Simulation summary

When Al2TeSe (R3m) is calculated with mBJ, the calculated smallest direct gap is 2.145 eV.
We ran DFT (r2SCAN) on CdHgTe₂ (P3m1) and found that its calculated smallest direct gap is 0.251 eV.
When silica (SiO₂) (Pna2₁) (+1.6% uniaxial strain along [001]) is calculated with HSE06@PBE, the calculated smallest direct gap is 7.487 eV. As measured, unstrained SiO2 (P42/mnm) has an optical gap of 8.75 eV (single crystal, 290 K, optical absorption threshold).
We ran HSE06@PBE on strontium aluminum tantalate (Sr₂AlTaO₆) (P4/mmm) (at 6 GPa) and found that its calculated smallest direct gap is 3.492 eV.
When Mg₃Zn₅O₈ (Pm) (+2% uniaxial strain along [001], other dimensions held) is calculated with HSE06@PBE, the calculated smallest direct gap is 3.314 eV.
We ran rVV10 on SnMgS₂ (P4mm) (at 2 GPa) and found that its calculated smallest direct gap is 0.734 eV.
When HfSnO₄ (I4₁/a) (at 8 GPa) is calculated with DFT (PBEsol), the calculated smallest direct gap is 3.424 eV.
We ran DFT (PBE) on GaAlN₂ (P3m1) (+3% shear strain between [0001] and [1-100]) and found that its calculated smallest direct gap is 2.552 eV.
When a sheet of NbMo2ReS8 is calculated with DFT (PBEsol), the calculated smallest direct gap is 1.228 eV.
When Cs2Nb2I3Br3 (Amm2) (-1% biaxial strain in the (001) plane) is calculated with HSE06@PBE, the calculated smallest direct gap is 1.649 eV.
When cubic hafnium oxide (Fm-3m) (at 4 GPa) is calculated with hybrid DFT (HSE06), the calculated smallest direct gap is 5.470 eV. When HfO2 (phase not stated) at ambient pressure is measured, the smallest direct gap is 5.9 eV.
We ran DFT (PBE) on KScSn₂O₆ (P4/mmm) and found that its calculated smallest direct gap is 1.938 eV.
When an isolated sheet of Mo₂S₃Se is calculated with DFT (PBEsol), the calculated smallest direct gap is 1.730 eV.
When TiGe₂O₆ (C2) (+3% uniaxial strain along [001], other dimensions held) is calculated with optB88-vdW, the calculated smallest direct gap is 4.099 eV.
When AlB₅N₆ (P-6m2) is calculated with hybrid DFT (HSE06), the calculated smallest direct gap is 5.121 eV.
When Zn₃SiO₅ (P4/nmm) (-0.5% biaxial strain in the (001) plane) is calculated with PBE0@PBE, the calculated smallest direct gap is 4.219 eV.
We ran HSE06@PBE on Mo₂S₃Te (P3m1) (-3% biaxial strain in the (0001) plane) and found that its calculated smallest direct gap is 1.657 eV.
We ran HSE06@PBE on In₄Al₃GaS₁₂ (R3) and found that its calculated smallest direct gap is 1.961 eV.
We ran mBJ on BaAl₂SnO₆ (I-42m) and found that its calculated smallest direct gap is 2.248 eV.
When In₂Al₃BN₆ (Cm) is calculated with PBE0@PBE, the calculated smallest direct gap is 3.367 eV.
When 2H-aluminum phosphide is calculated with HSE06@PBE, the calculated smallest direct gap is 3.226 eV. As measured, AlP (zincblende, F-43m) has a smallest direct gap of 3.63 eV (4 K, optical).
We ran GW (G0W0 from PBE) on tetragonal lead titanate and found that its calculated smallest direct gap is 3.802 eV.
We ran PBE+D3(BJ) on LiAgAu₂Cl₈ (P-1) (remark: doubtful) and found that its calculated smallest direct gap is 0.932 eV.
We ran HSE06@PBE on Ge₃Si₅ (Cm) and found that its calculated smallest direct gap is 1.124 eV.